DFT results

BN, sheet, +1.6% biaxial strain in its plane by r2SCAN -> calculated band gap 5.3 eV
ordered SnSe0.5Te0.5, nanosheet, +1% in-plane biaxial strain by r2SCAN (remark: doubtful: the k-points may have missed a band edge, or a crossing of bands) -> calculated band gap 1.1 eV
FeCoPdNi (Pmmm, No. 47), sheared by +1.2% between the [001] and [100] axes by PBEsol -> calculated band gap 0.0 eV
Hf4Al3 (P6/mmm, No. 191) by PBEsol -> calculated band gap 0.0 eV
CsF, nanosheet by PBEsol -> calculated band gap 4.5 eV
18R-ZnS, input structure: variant 1 in space group R3m by PW91 -> calculated band gap 2.0 eV; vs observed: ZnS (zincblende, F-43m): band gap 3.66 eV (300 K, direct)
ordered Si0.25Ge0.75 (Cm, No. 8) by HSEsol -> calculated band gap 1.0 eV
TiO2 (Pnma, No. 62), sheared by +2.25% between the [100] and [001] axes by PBE -> calculated band gap 3.1 eV; vs observed: unstrained TiO2 (phase not stated): band gap 3.2 eV
ScAlO3 (R32, No. 155) by HSE06 -> calculated band gap 6.3 eV
Hg4SeTe3 (R3m), +1% uniaxial strain along [0001] by HSE06 -> calculated band gap 0.0 eV
B4N3As (P-6m2, No. 187), constrained to the B4N3P lattice by PBE+D3(BJ) -> calculated band gap 0.3 eV
Ge2Sb2Se2Te3 (Cm, No. 8) by SCAN -> calculated band gap 0.0 eV
chalcopyrite CdSiAs2 by r2SCAN -> calculated band gap 1.1 eV; vs observed: band gap 1.55 eV (chalcopyrite, at Γ)
KScSn2O6 (Amm2, No. 38) by PW91+U -> calculated band gap 1.3 eV
CsCu3HfSe4 (P-43m, No. 215), constrained to the RbCu3HfSe4 lattice by revPBE -> calculated band gap 1.1 eV
GaTe, nanosheet by HSE06@PBE -> calculated band gap 2.2 eV
ordered GeZr0.5Ti0.5O3 (Fm-3m, No. 225) by PBE -> calculated band gap 1.6 eV
ordered W0.5Mo0.5SSe (P3m1, No. 156), -3% (0001) biaxial strain by GW (G0W0 from PBE) -> calculated band gap 1.2 eV; vs observed: W0.5Mo0.5SSe (alloy, P63/mmc): optical gap 1.74 eV (nanostructure, UV-Vis absorbance)
CaFCl (P6_3/mmc, No. 194) by r2SCAN -> calculated band gap 6.2 eV
Al3As2Sb (P3m1), +1.5% biaxial strain in the (10-10) plane by GW (G0W0 from PBE) -> calculated band gap 1.1 eV
CSi7 (R3m, No. 160) by GFN1-xTB (tight binding) (remark: doubtful: so small a gap may close between the k-points) -> calculated band gap 0.1 eV
Cd2HgTe3 (Imm2, No. 44) by HSE06@PBE -> calculated band gap 0.7 eV
Ti7CN6 (R-3m), -3.6% uniaxial strain along [1-100] by WC -> calculated band gap 0.0 eV
ordered Ge0.5Si0.5O2 (Cmmm, No. 65), constrained to the SnSiO4 lattice by HSE06 -> calculated band gap 3.0 eV